First-principles data

Measurements on unstrained SnO2 (rutile (cassiterite), P42/mnm) find a highest zone-centre phonon of 773 cm⁻¹ (Raman). tetragonal rutile stannic oxide (uniaxially strained by +2% along [001]) was studied in PBEsol (remark: without LO-TO splitting), where its highest Γ-point phonon frequency equals 729 1/cm.